Calculations on chalcopyrite silver indium ditelluride (after r2SCAN+rVV10 structural relaxation) with LAK yield a calculated E_gap of 0.82 eV. Measurements on it find a band gap of 1.03 eV. Calculations on gadolinium calcium oxoborate in Cm, monoclinic with vdW-DF-cx yield an average volume per atom of 12.4 Å³/atom. In the lab, it shows a volume of 12.49 Å³/atom (diffraction). With HSE06+D3, we obtain for lithium gallium oxide in Pna2₁, orthorhombic a formation enthalpy of -2.18 eV per atom. With revPBE, we obtain for h-lutetium manganite in P6₃cm, hexagonal a compression modulus of 149 GPa. With r²SCAN+D4, we obtain for L12 In₃Tm a formation enthalpy of -0.48 eV per atom. Calculations on RbSb in P2₁2₁2₁, orthorhombic (after r2SCAN+rVV10 structural relaxation) with HSE06 with spin-orbit coupling yield a calculated E_gap of 1.08 eV. In the lab, RbSb (P212121) shows a band gap of 0.88 eV. Calculations on AuAgTe₄ in P2/c, monoclinic with B3LYP yield an elastic tensor component C33 of 56.4 GPa, an elastic tensor component C44 of 11.2 GPa and an elastic tensor component C66 of 13.0 GPa. With BEEF-vdW, we obtain for L12 Rh₃Ta a formation enthalpy of -0.59 eV per atom. Calculations on tetragonal dimanganese boride in I4/mcm, tetragonal with BLYP yield a formation enthalpy of -0.27 eV per atom. Experimentally, it has a formation enthalpy of -91.6 kJ/mol (tetragonal, 298 K). Calculations on gamma-trisilicon tetranitride in Fd3̄m, cubic with r²SCAN+rVV10 yield a binding energy per atom relative to free atoms of 6.01 eV per atom. In the lab, Si3N4 (hexagonal) shows a cohesive energy of 5.93 eV per atom (atomization energy from thermochemical data at 298 K). With DFT-PBEsol, we obtain for manganese germanium phosphide in I4̄2d, tetragonal an a of 5.454 Å and a c-axis length of 10.367 Å. With HSE06+D3, we obtain for zircon erbium vanadate an a of 7.010 Å and a c-axis length of 6.188 Å. When it is measured, a = 7.103, c = 6.305 Å (zircon). Calculations on Mn2ZnAs2 in P-3m1 with PBE+U yield a spin moment at the Mn site of 4.35 μB. Calculations on CaTa4O11 in P6322 with PBE+D3 yield a total (electronic + ionic) dielectric constant of 41.7. When CaTa4O11 (P6322) is measured, the static permittivity is 30 (in the basal plane, LCR meter). With LAK, we obtain for Ga4SnS7 in Pc an a of 7.417 Å, a b lattice parameter of 6.479 Å, a c-axis length of 12.642 Å and a lattice parameter β of 106.25 degrees. Experimentally, it has a = 7.269, b = 6.361, c = 12.408 Å (293 K, X-ray diffraction, on the paper's own axes). With HSE06+D3, we obtain for nickel tantalate in P4₂/mnm, tetragonal (remark: D3 may have made this false; of the electrons alone, at long wavelengths) a refractive index of 2.19 and a birefringence Δn of 0.103. Calculations on CoSc₂ in I4/mcm, tetragonal with PBE+D3 yield a formation enthalpy of -0.27 eV per atom. When it is measured, the formation enthalpy is -80.2 kJ/mol (give or take 0.02, by direct synthesis calorimetry). With AM05, we obtain for copper(I) hydride in P6₃mc, hexagonal an elastic tensor component C33 of 168 GPa, an elastic tensor component C44 of 38.0 GPa and an elastic tensor component C66 of 32.8 GPa. With revPBE+D3, we obtain for rock-salt potassium fluoride an elastic tensor component C33 of 62.3 GPa, an elastic tensor component C44 of 12.1 GPa and an elastic tensor component C66 of 12.1 GPa. In experiments on it, the C44 is 12.81 GPa (single crystal, 298 K). With r²SCANh, we obtain for celestite (strontium sulphate) an a of 8.339 Å, a b lattice parameter of 5.348 Å and a c-axis length of 6.869 Å. Experimentally, SrSO4 (Pnma) has a = 8.377, b = 5.35, c = 6.873 Å (diffraction, on the paper's own axes). With DFT (r2SCAN), we obtain for Li2WO4 in R-3 a formation enthalpy of -2.42 eV per atom. When it is measured, the formation enthalpy is -1603 kJ/mol. Calculations on tantalum(III) chloride in C2/m, monoclinic with DFT (r2SCAN) yield a formation enthalpy of -1.43 eV per atom. As measured, TaCl3 (phase not stated) has a formation enthalpy of -130.5 kcal/mol (298 K). Calculations on hexagonal WC in P-6m2 with rev-vdW-DF2 yield an a of 2.913 Å and a c-axis length of 2.842 Å. When it is measured, a = 2.894, c = 2.83 Å (hexagonal). With mTASK, we obtain for tetragonal Pb₂CsBr₅ (after r2SCAN+rVV10 structural relaxation) a calculated E_gap of 4.71 eV. In the lab, Pb2CsBr5 (I4/mcm) shows an optical gap of 3.4 eV (tetragonal layered, single crystal, UV-vis absorption). Calculations on Ga₂Na₂GeS₆ in Fdd2, orthorhombic (geometry optimized with r2SCAN) with G0W0 from r²SCAN yield a calculated E_gap of 4.56 eV. Experimentally, it has a band gap of 3.1 eV. Calculations on FeGeO₆H₆ in P1, triclinic with rev-vdW-DF2 yield a spin moment at the Fe site of 3.40 μB. Calculations on Li2Pd3B in P4332 with AM05 yield an a of 6.728 Å. Measurements on it find a = 6.7 Å (polycrystal, electron diffraction). Calculations on monoclinic copper germanium sulphide with PBE+D3 yield an average volume per atom of 18.1 Å³/atom. Calculations on osmium sesquisilicide in Pbcn, orthorhombic with DFT (r2SCAN) yield a b lattice parameter of 8.961 Å. In experiments on it, a = 11.094, b = 8.927, c = 5.551 Å (diffraction, on the paper's own axes). Calculations on Nd2Ti2O7 in P21 with r²SCAN0 yield an a of 7.634 Å, a b lattice parameter of 5.459 Å, a c-axis length of 13.019 Å and a lattice parameter β of 98.49 degrees. Experiment gives it a = 7.675, b = 5.466, c = 13.005 Å (monoclinic layered perovskite, ceramic, X-ray diffraction, on the paper's own axes). Calculations on dipotassium tetraborate in P1̄, triclinic with BLYP yield an average volume per atom of 12.8 Å³/atom. Experimentally, it has a volume of 11.92 Å³/atom (diffraction). Calculations on corundum-type vanadium trioxide in R3̄c, rhombohedral with B3LYP yield an elastic tensor component C33 of 344 GPa, an elastic tensor component C44 of 89.9 GPa and an elastic tensor component C66 of 97.3 GPa. When it is measured, the C33 is 332 GPa (trigonal, single crystal, 293 K, ultrasonic) and the C44 is 80 GPa (trigonal, single crystal, 293 K, ultrasonic).